{"compound": "W3MoS6Se2", "space_group": "P-6m2", "system": "neutral W vacancy (next to 3 S and 3 Se), 36-atom cell", "method": "mBEEF", "remark": "doubtful", "net magnetic moment of the simulation cell (spin only) [Bohr magnetons]": 0.190, "max. atomic spin moment ms [Bohr magnetons]": 0.063}
{"compound": "hexagonal Ba3Sr2Sb3 (barium strontium antimonide)", "space_group": "#193", "method": "r²SCAN+SOC", "mean density of states in a window of roughly ±0.4 eV centred on EF [states/eV per atom]": 0.375}
{"compound": "rhombohedral BaCoF6 (barium cobalt fluoride)", "space_group": "#166", "system": "(11-20) slab, 3.6 Å film", "method": "GGA-PBEsol", "remark": "doubtful", "EA [eV]": 7.03}
{"compound": "GeI2", "space_group": "P63mc", "system": "sheet, 1 layer", "method": "rVV10", "computed electronic band gap [eV]": 2.13, "experimental value": "bulk GeI2 (P-3m1): band gap = 2.59 eV (optical measurement)"}
{"compound": "tetragonal intermetallic Pt9AlSn2", "space_group": "#123", "system": "neutral platinum vacancy (VPt) (site 3 of 4), 24-atom cell, from the pure elements", "method": "r²SCAN+rVV10+SOC", "remark": "doubtful: it includes the strain energy of another functional's geometry", "E_form [eV]": 1.23}
{"compound": "tetragonal NbNi4P2 (niobium nickel phosphide)", "space_group": "#136", "system": "(001) slab, 5.3 Å film", "method": "PBEsol+DMFT", "largest screened d-shell local moment in the paramagnetic phase [Bohr magnetons]": 0.177, "largest instantaneous d-shell magnetic moment [Bohr magnetons]": 1.750, "quasi-particle mass in units of the bare band mass": 1.407}
{"compound": "rhombohedral HfTa3C3 (hafnium tantalum carbide)", "space_group": "#160", "system": "tungsten on the tantalum site (WTa) (site 3 of 3), 1 in 12", "method": "r²SCAN", "mean density of states in a window of roughly ±0.4 eV centred on EF [states/eV per atom]": 0.354}
{"compound": "FeSi-type AlPd", "system": "niobium on the aluminum site (NbAl), 1 in 16", "method": "HSE", "remark": "doubtful", "energy of substitution [eV]": 1.92}